Computed values

[DFT-LDA] tetragonal InAg4Sc5 (P4/mmm) (remark: doubtful: it includes the strain energy of another functional's geometry): formation energy = -0.35 eV per atom
[r2SCAN meta-GGA] triclinic MnCu2O2F (P-1): largest spin moment on one atom = 4.350 μB
[r2SCAN meta-GGA] orthorhombic Ga2CaSe2Te2 (Cccm), +3.6% biaxial strain in (001), no Poisson relaxation: theoretical smallest direct gap = 1.387 eV
[DFT-LDA] Mg4Zn3CdS8 (C2): electron effective mass = 0.20 electron masses
[HSE06 hybrid DFT] Ni3Rh3Al2 (Pmmm), on the lattice of Pt3Rh3Al2: theoretical band gap = 0.00 eV
[DFT-LDA] hexagonal SbF3 (antimony trifluoride) (P63), under 4 GPa pressure: volume = 13.3 Å³ per atom; vs experiment: SbF3 (Ama2) at ambient pressure: volume = 16.76 Å³/atom (diffraction)
[AK13] ScHOSe (Cmc21) (remark: doubtful): electron effective mass = 2.17 electron masses
[r2SCAN-L] monoclinic SnMgAs2O8 (C2/m): electron effective mass = 0.38 electron masses
[HISS] CuCo2Al3 (I4/mmm), +2.25% shear strain between [100] and [001]: theoretical band gap = 0.00 eV
[DFT (PBEsol)] monoclinic Sn (tin) (C2/m): density of states within about 0.2 eV of the Fermi level = 0.030 states/eV per atom
[DFT (PBEsol)] In2Al4As3P3 (P3m1): volume = 23.3 Å³ per atom
[SevenNet-0 (machine-learned potential)] hexagonal Ni3TiGe2 (P63/mmc): lowest optical phonon at the zone centre (negative if imaginary) = 45.42 cm⁻¹
[r2SCAN meta-GGA] orthorhombic Pt4Rh3 (Immm), uniaxially strained by -2.4% along [001]: volume = 14.5 Å³ per atom
[HSE06 hybrid DFT] orthorhombic AlNiRhMn (Pmmm) (remark: doubtful: it relaxed to a cell whose proportions differ from the given one's by over 8%): density of states within about 0.2 eV of the Fermi level = 0.220 states/eV per atom, spin polarisation near the Fermi level = 51.30 %, largest spin moment on one atom = 4.126 μB
[r2SCAN+D3(BJ)] C6H8B2O4 (P-1), +2.4% biaxial strain in the (010) plane (remark: doubtful): hole mass (harmonic mean over directions) = 1.566 m_e
[PBEsol+DMFT] cubic NbSrF6 (Fm-3m), under uniaxial strain of -3.6% in the [110] direction, other dimensions fixed: theoretical band gap = 0.80 eV